Calculated properties

- Cd3TeSe2 in Cmc21: PBE volume 31.9 Å³ per atom
- strontium disilicide (SrSi2) in No. 212: PET-MAD-S 1.6+D3(BJ) (machine-learned potential) volume 22.8 Å³ per atom [experimental value: volume 23.26 Å³/atom (diffraction)]